{"formula": "h-BN", "case": "+2% uniaxial strain along [11-20]", "xc": "rSCAN", "theoretical energy gap [eV]": 3.99, "observed": "unstrained BN (hexagonal, P63/mmc): band gap 6.0 eV (direct)"}
{"formula": "InGaO₃", "sg": "Cm", "xc": "PBEsol", "theoretical energy gap [eV]": 1.40, "observed": "InGaO3 (β-Ga2O3 type, C2/m): band gap 3.3 eV (approximate)"}
{"formula": "Bi₂Te₂Se", "sg": "R3̄m", "case": "-2% biaxial strain in the (0001) plane", "xc": "PBE+D3(BJ)", "theoretical energy gap [eV]": 0.21, "observed": "unstrained Bi2Te2Se (kawazulite, rhombohedral tetradymite-type, R-3m): band gap 0.3 eV (single crystal, 295 K, infrared reflectance with Kramers-Kronig analysis)"}
{"formula": "Li₃Te₄TaO₁₂", "sg": "P1", "case": "-1.5% biaxial strain in the (001) plane", "xc": "HSE06@PBE", "theoretical energy gap [eV]": 4.25}
{"formula": "ordered Mg₀.₂₅Cd₀.₇₅S₀.₂₅Se₀.₇₅", "sg": "R3m", "xc": "SCAN", "theoretical energy gap [eV]": 1.34}
{"formula": "InAl₂P₃", "sg": "P3m1", "xc": "B3PW91", "theoretical energy gap [eV]": 2.44}
{"formula": "LaLuCO", "sg": "R3m", "case": "+3% uniaxial strain along [0001]", "xc": "PW91", "theoretical energy gap [eV]": 0.21}
{"formula": "La₂ZnTi₃O₁₀", "sg": "I4̄m2", "case": "+1.6% biaxial strain in the (110) plane, other dimensions held", "xc": "PBE", "theoretical energy gap [eV]": 2.02}
{"formula": "TiSi", "sg": "Cmmm", "case": "-0.8% uniaxial strain along [001]", "xc": "r²SCAN", "theoretical energy gap [eV]": 0.00, "observed": "unstrained TiSi (Pnma): band gap 0 eV (metallic, no gap)"}
{"formula": "Cd2HgZnS4", "sg": "P3m1", "xc": "HSE06@PBE", "theoretical energy gap [eV]": 1.58}
{"formula": "wurtzite ZnO", "sg": "P63mc", "case": "+5.4% shear strain between [1-100] and [0001]", "xc": "PBE", "theoretical energy gap [eV]": 0.68, "observed": "unstrained ZnO (P63mc): band gap 3.25 eV"}
{"formula": "K₂NaAlF₆", "sg": "Fm3̄m", "xc": "r²SCAN", "theoretical energy gap [eV]": 8.11}
{"formula": "ordered MgIn₀.₅Al₁.₅O₄", "sg": "Cm", "case": "-2.4% biaxial strain in the (100) plane", "xc": "HSE06@PBE", "theoretical energy gap [eV]": 4.94}
{"formula": "LuScSi2O7", "sg": "C2/c", "xc": "r²SCAN", "theoretical energy gap [eV]": 4.99}
{"formula": "ordered Ga₀.₅Al₀.₅As₀.₅P₀.₅", "sg": "Cm", "case": "-1.5% uniaxial strain along [100]", "xc": "LAK", "theoretical energy gap [eV]": 2.02}
{"formula": "eta-Hf₃N₂", "sg": "R3̄m", "case": "+2% biaxial strain in the (0001) plane, other dimensions held", "xc": "PBEsol", "theoretical energy gap [eV]": 0.00}
{"formula": "VWN₂", "sg": "Imm2", "case": "+1.6% uniaxial strain along [001]", "xc": "r²SCAN+rVV10", "theoretical energy gap [eV]": 0.00}
{"formula": "K₃ClI₂", "sg": "P3̄m1", "case": "+1.2% biaxial strain in the (11-20) plane", "xc": "LAK", "theoretical energy gap [eV]": 4.17}
{"formula": "Ag₅InSnSb", "sg": "Pmm2", "case": "+1.5% biaxial strain in the (001) plane", "xc": "PBE", "theoretical energy gap [eV]": 0.00}
{"formula": "ordered Cd₀.₂₅Hg₀.₂₅Zn₀.₅S", "sg": "P3m1", "case": "+1% biaxial strain in the (0001) plane", "xc": "r²SCAN", "theoretical energy gap [eV]": 1.08}
{"formula": "TaPt₂Se₆", "sg": "P3̄m1", "xc": "rev-vdW-DF2", "theoretical energy gap [eV]": 0.00}
{"formula": "ordered PbS₀.₅Te₀.₅", "sg": "Pm", "xc": "B3LYP", "theoretical energy gap [eV]": 1.40}
{"formula": "sillimanite (Al₂SiO₅)", "case": "+1% uniaxial strain along [001]", "xc": "PBEsol", "theoretical energy gap [eV]": 4.96, "observed": "unstrained Al2SiO5 (Pnma): band gap 9.1 eV (single crystal, XPS valence edge plus core-level electron energy loss onset)"}
{"formula": "Al5Ga3N8", "sg": "P-4", "case": "-1.2% biaxial strain in the (100) plane", "xc": "HSE06@PBE", "theoretical energy gap [eV]": 4.39}